| Formula | Space group | Case | Theory | Result | experiment |
|---|---|---|---|---|---|
| ottemannite Sn2S3 | Pnma | carriers: electrons | HSE06 with spin-orbit coupling where it matters | mean electron mass 0.62 m_e | - |
| orthorhombic K$_2$HgCl$_4$ | Cmmm | - | r2SCAN+rVV10 | volume 32 Å³/atom | K2HgCl4 (Pnma): volume = 30.60 Å³/atom (diffraction) |
| tetragonal Sr$_2$GaNbO$_6$ | I4/m | gap: G0W0, wavelength: 193, period: 100, width: 30, height: 150 | Meep, on r2SCAN with the gap of G₀W₀@r2SCAN | wire-grid extinction ratio at 193 nm 43.3 dB; wire-grid transmittance at 193 nm 17 % | - |
| monoclinic CaAs$_2$O$_6$ | C2/c | - | DFT-r2SCAN | bulk modulus 46 GPa | - |
| Se5S | C2 | temperature: 600, bands: hse06, carriers: holes, doping: 19 | AMSET without the carriers' screening of phonons (r2SCAN's bands fitted to HSE06's, with spin-orbit coupling) | rate at which polar phonons scatter holes in the pure crystal at 600 K 42.2 per ps; Seebeck coefficient with 10¹⁹ holes per cm³ at 600 K by AMSET 496 μV/K | - |
| tetragonal NbBO$_4$ | I4$_1$/amd | - | fully quasi-harmonic phonons in HSE06 (with r2SCAN's k-mesh correction) | mean linear thermal expansion at 300 K in the full quasi-harmonic approximation by HSE06 3.3 10⁻⁶/K | - |
| LiBO2 | Pbcm | gap: HSE06, wavelength: 589, thickness: 500 | r2SCAN with independent particles and HSE06's gap, at 589 nm | refractive index at 589 nm, if that lies below the direct gap 1.60; birefringence at 589 nm, if that lies below the direct gap 0.099 | - |
| trigonal Sn$_2$Se$_3$ | P$\bar{3}$m1 | - | r2SCAN+rVV10, from the Fermi surface | mean plasma frequency 2.85 eV | - |